Compound	Space group	System	Method	Remark	Result	measured
LaYAl2O6	Imm2	+5.4% shear, axes [001] and [100]	HSE06@PBE	-	calculated band gap 6.05 eV	-
CdSnP2	R3m	-	DFT-LDA	-	density of states within about 0.2 eV of the Fermi level 0.143 states/eV per atom	-
CsK2Ni2F7	I4/mmm	-	PBE+U	-	energy of formation -2.68 eV per atom	-
niobium oxide diiodide (NbOI2)	C2	-1% uniaxial strain parallel to [001]	PBE+D3(BJ)	-	volume 26.6 Å³ per atom	-
Na3LiS4	P-3m1	biaxial ε_∥ = -2.4%, (0001) plane	DFT-LDA	-	hole mass (harmonic mean over directions) 1.431 m_e	-
Na6ZnSn2	C2/m	biaxial ε_∥ = -2.4%, (010) plane	r2SCAN meta-GGA	doubtful: the gap is so narrow that the bands may be crossed or inverted	calculated smallest direct gap 0.696 eV	-
VW3Ge4Si4	Imm2	pressurized to 7.5 GPa	GGA-PBE	-	longest distance from W to its first shell of neighbours 2.732 Å; change in volume -3.667 %	-
TiBiSc2O6	R3	-	CHGNet 0.3.0 (machine-learned potential)	-	volume 12.7 Å³ per atom	-
BaAgAs	P63/mmc	-	r2SCAN meta-GGA	-	volume 27.8 Å³ per atom	volume = 27.32 Å³/atom (diffraction)
AlBNSb	Pmm2	-	GGA-PBEsol	-	density 4.988 g/cm³; mean distance to the nearest neighbour 1.888 Å; lattice constant a 2.762 Å; lattice constant b 3.786 Å; lattice constant c 5.527 Å; mean distance from the Sb site to its 2 nearest neighbours 2.418 Å	-
fluorite-type strontium chloride	Fm-3m	(001) in-plane biaxial strain of +2%, no out-of-plane cell relaxation	r²SCAN+D3(BJ)-ATM	-	mean electron mass 0.40 electron masses	-
TiSn3S8	R-3m	+2% uniaxial strain parallel to [11-20]	GGA-PBEsol	-	lattice constant a 7.317 Å; lattice constant c 17.16 Å; density 4.082 g/cm³; mean distance to the nearest neighbour 2.494 Å; shortest distance from Ti to its first shell of neighbours 2.439 Å; longest distance from Ti to its first shell of neighbours 2.454 Å	-
Cs4CdNi3F12	R-3m	-	PET-OMat-S (machine-learned potential)	-	volume 17.5 Å³ per atom	volume = 16.70 Å³/atom (diffraction)
CdHg2Se2Te	Imm2	-	GGA-PBEsol	-	energy of formation -0.18 eV per atom	-
Ta2O5	Pmmn	-	PBE0@PBE	-	calculated smallest direct gap 5.203 eV	Ta2O5 (Amm2): band gap = 4.0 eV (powder, diffuse reflectance)
PbTiO2Se	P4/mmm	in the unit cell of PbTiO2S	r2SCAN meta-GGA	-	mean distance to the nearest neighbour 2.237 Å; mean distance from the Se site to its 2 nearest neighbours 2.472 Å	-
hafnium disilicide (HfSi2)	Fm-3m	-	optB88-vdW	-	density of states within about 0.2 eV of the Fermi level 0.732 states/eV per atom; mean Fermi velocity 4.390 10⁵ m/s	-
Sn3Se5S	-	atomically thin sheet	GGA-PBE	doubtful	ionization potential 6.18 eV	-
zinc-blende gallium(III) arsenide	-	biaxial ε_∥ = +1.2%, (110) plane	PET-MAD-S 1.6 (machine-learned potential)	-	volume 23.2 Å³ per atom	unstrained GaAs (F-43m): volume = 22.59 Å³/atom (diffraction)
MnP-type iron monophosphide	-	biaxial ε_∥ = +2%, (001) plane	DFT-LDA	not the ground state	net moment 0.21 μB per atom	-
W4S3Se5	P3m1	P3m1 order with 10% unlike pairs	GFN1-xTB (tight binding)	-	volume 18.1 Å³ per atom	-
Mg3MnV8O16	Cm	-	r2SCAN meta-GGA	-	largest spin moment on one atom 4.430 μB	-
Ti8CN7	Cmmm	-	GGA-PBE	-	energy of formation -1.64 eV per atom	-
AuAl	Pm-3m	-	EAM (force field)	-	volume 17.6 Å³ per atom	-
Rb2HgF4	I4/mmm	pressurized to 1.5 GPa	r2SCAN meta-GGA	-	hole mass (harmonic mean over directions) 0.823 m_e	-
FeCoB2	Pmc21	-	GGA-PBE	-	energy of formation -0.37 eV per atom	-
NiMn	R-3m	biaxial ε_∥ = -3%, (0001) plane	DFT-LDA	-	lattice constant a 2.328 Å; lattice constant c 12.24 Å; density 9.849 g/cm³; mean distance to the nearest neighbour 2.328 Å; shortest distance from Mn to its first shell of neighbours 2.328 Å; longest distance from Mn to its first shell of neighbours 2.444 Å	-
GeSi2	P-3m1	+1.2% uniaxial strain along [1-100]	GGA-PBE	-	hole mass (harmonic mean over directions) 0.168 m_e	-
Li2ZrMoO6	R3	-	GGA-PBE	-	calculated band gap 2.65 eV	-
4H-germanium carbide	-	biaxial ε_∥ = +1%, (0001) plane	MACE-MPA-0 (machine-learned potential)	-	lowest optical phonon at the zone centre (negative if imaginary) 109.2 cm⁻¹	-
Sb2V2P3Cl3	Pmm2	pressurized to 1.5 GPa	GGA-PBEsol	-	volume 20.8 Å³ per atom	-
omega-phase titanium	-	-	GGA-PBE	-	density of states within about 0.2 eV of the Fermi level 0.984 states/eV per atom; mean Fermi velocity 2.152 10⁵ m/s; shear modulus (Hill average) 62.10 GPa; Young's modulus (Hill average) 157.2 GPa; elastic constant C11 195.9 GPa; elastic constant C12 81.56 GPa	shear modulus = 60 GPa (polycrystal, resonant ultrasound), Young's modulus = 152 GPa (polycrystal, resonant ultrasound), C11 = 178.9 GPa (300 K, measured polycrystal stiffness), C12 = 90.2 GPa (300 K, measured polycrystal stiffness)